First-principles data

Task: estimate the HSE06@PBE result for a nanosheet of PAsO₄ in Pnma, orthorhombic (1 layer).
Answer: E_vac − E_CBM 3.7 eV

Task: estimate the PBE0@PBE result for a nanosheet of ZrHfS₄ in C2/m, monoclinic (1 layer).
Answer: calculated E_gap 2.7 eV

Task: estimate the DFT-r2SCAN result for Y₃Na₃Se₂S₄ in P1̄, triclinic.
Answer: heat of formation -2.1 eV atom⁻¹

Task: estimate the PBE+D3 result for Cd₅SSe₂Te₂ in R3m, rhombohedral (remark: doubtful: it includes the strain energy of another functional's geometry).
Answer: heat of formation -0.6 eV atom⁻¹

Q: What does HSE06@PBE give for LiAsSe2 in C2/m?
A: The calculated E_gap is 0.3 eV.
Experiment gives LiAsSe2 (Cc) a band gap of 1.11 eV (powder).

Q: What does DFT-PBEsol give for chalcopyrite silver gallium ditelluride?
A: The heat of formation is -0.2 eV atom⁻¹.
As measured, it has a formation enthalpy of -140.2 kJ/mol.

Task: estimate the DFT-PBEsol result for Ag₄K₂S₃ in C2/m, monoclinic.
Answer: calculated E_gap 0.0 eV

Task: estimate the PET-OMat-S (machine-learned potential) result for Sr substituting for Ba in BaPt2S3 in P41212 (1 in 4).
Answer: substitution energy E_sub 0.4 eV

Q: What does SevenNet-0+D3(BJ) (machine-learned potential) give for a nanosheet of MoWSe₄ in Pm, monoclinic (4 layers)?
A: The cleaving energy is 0.6 J/m².

Task: estimate the r2SCAN+D4 result for a (112̄0)-oriented surface of GaInAsP in P3m1, trigonal (8.3 Å film).
Answer: ionisation energy 5.5 eV

Q: What does DFT-PBE give for Ga₂InP₂Sb in P3m1, trigonal?
A: The cell parameter a is 4.129 Å and the lattice constant c is 10.42 Å.

Q: What does PET-OMat-S (machine-learned potential) give for neutral antisite silicon on the germanium sublattice (Si_Ge) in Sn₂GeSi in R3m, rhombohedral (28-atom cell, from the pure elements)?
A: The defect formation enthalpy ΔHf is 0.3 eV.

Task: estimate the DFT-PBE result for a (112̄0)-oriented surface of TaZrC₂ in R3̄m, rhombohedral (4.8 Å film) (remark: doubtful: it includes the strain energy of another functional's geometry).
Answer: surface energy per unit area 3.5 J/m²

Task: estimate the PET-OMat-S (machine-learned potential) result for the (100) surface of PdNiGe2 in Pmn21 (7.1 Å film).
Answer: surface energy per unit area 1.1 J/m²

Q: What does SevenNet-0 (machine-learned potential) give for GeSiO₄ in P2₁/c, monoclinic?
A: The heat of formation is -2.1 eV atom⁻¹.

Q: What does DFT-PBEsol give for MoVC in I4̄m2, tetragonal?
A: The DOS near EF (about ±0.4 eV) is 0.726 states/eV per atom.